Simulation summary

zinc blende CdTe by r2SCAN+D3 -> static k value 10.5; vs experiment: static permittivity 10.2 (zincblende, 300 K)
argyrodite Ag8GeS6, on the r2SCAN structure by G₀W₀@HSE06 -> calculated band gap 1.77 eV; vs experiment: band gap 1.39 eV (single crystal, photocurrent quantum yield spectra)
ZrW2O8 (P213) by LDA -> formation energy from the elements -2.71 eV/atom
MnPSe3 (R-3) by rev-vdW-DF2 -> local spin moment on Mn 4.15 Bohr magnetons; vs experiment: ordered moment 4.666 μB (layered rhombohedral, powder, for Mn, 15 K, neutron magnetic PDF)
bowieite (Rh2S3) by PET-MAD (a learned potential that was trained on r2SCAN), at its own relaxed structure and not DFT's -> formation energy from the elements -0.62 eV/atom; vs experiment: formation enthalpy -262.8 kJ/mol (298 K)
1:2 ordered perovskite Ba3MgTa2O9 by PBE+D3 -> calculated minimum direct energy gap 3.57 eV
B1 RbCl by HSEsol -> calculated band gap 6.23 eV; vs experiment: band gap 8.2 eV (rocksalt, 80 K, direct, Γ15(3/2)-Γ1 interband threshold, optical absorption)
cerussite (PbCO3) (Pnma) by HSE06+D3 (remark: D3 may have made this false) -> length of lattice vector a 6.093 Å, cell length b 5.171 Å, unit cell dimension c 8.506 Å; vs experiment: a = 5.182, b = 8.495, c = 6.144 Å (aragonite type, single crystal, 300 K, Pmcn setting, single-crystal XRD, on the paper's own axes)
orthorhombic GdAlO3 by revPBE -> bulk modulus 174 GPa; vs experiment: bulk modulus 191 GPa (orthorhombic perovskite, single crystal, single-crystal XRD)
rock salt BaSe, on the r2SCAN+rVV10 structure by HISS -> calculated minimum direct energy gap 3.35 eV; vs experiment: smallest direct gap 3.66 eV (NaCl type, single crystal, 2 K, direct gap at X point)
CoBr2 (P-3m1) by optB88-vdW, Reuss's bound, as under hydrostatic pressure -> bulk modulus 23 GPa; vs experiment: bulk modulus 24.9 GPa
Hf5Sn3 (P63/mcm) by r2SCAN0 -> formation energy from the elements -0.50 eV/atom